Computed values

formula & symmetry & lab value & theory & remark & result \\
\hline
CsDyCdSe3 & Cmcm & a = 4.242, b = 15.827, c = 11.083 Å (153 K, diffraction, on the paper's own axes) & r²SCAN0 & - & a 4.262 angstrom; b 16.104 angstrom; cell length c 11.133 angstrom \\
BaHgS2 & Pmc21 & a = 4.217, b = 14.409, c = 7.335 Å (296 K, diffraction, on the paper's own axes) & HSEsol & - & a 4.192 angstrom; b 14.268 angstrom; cell length c 7.294 angstrom \\
zinc-blende GaP & F-43m & a = 5.45 Å (zincblende, table headed low temperature) & HSE06+D3 & - & a 5.405 angstrom \\
orthorhombic PdSe2 & Pbca & a = 5.741, b = 5.866, c = 7.691 Å (powder, on the paper's own axes) & HSEsol & - & a 5.680 angstrom; b 5.817 angstrom; cell length c 8.078 angstrom \\
rock-salt ThC & - & a = 5.338 Å (NaCl type) & SCAN & - & a 5.351 angstrom \\
ZrIrSn & P-62c & a = 7.321, c = 7.322 Å (single crystal, single-crystal X-ray diffraction) & B3LYP & - & a 7.403 angstrom; cell length c 7.486 angstrom \\
CuP$_2$ & P2$_1$/c & a = 5.8, b = 4.806, c = 7.526 Å (X-ray diffraction, on the paper's own axes) & revPBE & - & a 5.849 angstrom; b 4.863 angstrom; cell length c 7.602 angstrom; angle β between lattice vectors a and c 112.55 degrees \\
YbAs & Fm-3m & a = 5.698 Å (diffraction) & r²SCAN0 & - & a 5.836 angstrom \\
MgBr$_2$ & P-3m1 & a = 3.81, c = 6.26 Å (CdI2 type) & PBEsol & - & a 3.819 angstrom; cell length c 6.601 angstrom \\
Na$_2$ZnGe$_2$Se$_6$ & I4/mcm & a = 7.757, c = 18.734 Å (293 K, diffraction) & LDA & - & a 7.566 angstrom; cell length c 18.381 angstrom \\
dimorphite (As$_4$S$_3$) & - & a = 9.12, b = 7.99, c = 10.1 Å (diffraction, on the paper's own axes) & AM05 & it relaxed far from the starting structure & a 9.991 angstrom; b 12.570 angstrom; cell length c 14.498 angstrom \\
BaSm$_2$Ti$_4$O$_{12}$ & Pm & - & BLYP & - & a 12.431 angstrom; b 7.712 angstrom; cell length c 23.425 angstrom; angle β between lattice vectors a and c 91.12 degrees \\
zinc-blende GaAs & F-43m & a = 5.65 Å (zincblende, 298 K) & B3LYP & - & a 5.763 angstrom \\
AgCd$_2$GaS$_4$ & Pmn2$_1$ & a = 8.139, b = 6.939, c = 6.601 Å (293 K, diffraction, on the paper's own axes) & HSE06+D3 & - & a 8.084 angstrom; b 6.842 angstrom; cell length c 6.566 angstrom \\
rhombohedral perovskite PrAlO$_3$ & - & a = 5.334, c = 12.97 Å & revPBE & - & a 5.436 angstrom; cell length c 13.167 angstrom \\
BiCu3S3 & P212121 & a = 6.716, b = 7.723, c = 10.395 Å (diffraction, on the paper's own axes) & optB88-vdW & - & a 6.739 angstrom; b 7.553 angstrom; cell length c 10.650 angstrom \\
TiCl$_4$ & P2$_1$/c & - & r2SCAN & - & a 9.919 angstrom; b 6.630 angstrom; cell length c 9.940 angstrom; angle β between lattice vectors a and c 102.02 degrees \\
alpha-BeH$_2$ & Ibam & a = 4.16, b = 9.082, c = 7.707 Å (diffraction, on the paper's own axes) & PBE & - & a 4.147 angstrom; b 8.968 angstrom \\
alpha-Dy$_2$S$_3$ & - & a = 7.284, b = 3.881, c = 15.143 Å (diffraction, on the paper's own axes) & optB88-vdW & - & a 7.295 angstrom; b 3.880 angstrom; cell length c 15.170 angstrom \\
RuIn$_3$ & P4$_2$/mnm & a = 7.003, c = 7.247 Å (diffraction) & revTPSS & - & a 6.984 angstrom; cell length c 7.193 angstrom \\
Ti$_4$O$_7$ & P-1 & a = 5.593 Å (X-ray diffraction, on the paper's own axes) & BLYP & - & a 5.683 angstrom; b 7.014 angstrom; cell length c 7.225 angstrom; α 64.27 degrees; angle β between lattice vectors a and c 71.09 degrees; unit-cell parameter γ 75.06 degrees \\
Ti$_5$Ge$_3$ & P6$_3$/mcm & a = 7.537, c = 5.223 Å (Mn5Si3 type, X-ray diffraction) & PBE+D3 & - & a 7.485 angstrom; cell length c 5.128 angstrom \\
SrFe$_{12}$O$_{19}$ & P6$_3$/mmc & a = 5.86, c = 23 Å (magnetoplumbite) & HSE06+D3 & D3 may have made this false & a 5.852 angstrom; cell length c 22.870 angstrom \\
half-Heusler MnPtSn & F-43m & a = 6.263 Å (diffraction) & rVV10 & - & a 6.261 angstrom \\